Formula & Space group & Case & experiment & Method & Calculated widest gap near the Fermi level [eV] \\
\hline
Ba$_{2}$BiNbO$_{6}$ & I4/m, tetragonal & neutral missing niobium atom (V$_\text{Nb}$), 40-site supercell & Ba2BiNbO6 (double perovskite, R-3): band gap 2.8 eV (film, 300 K, UV-vis-NIR absorption) & HSE06 & 0.982 \\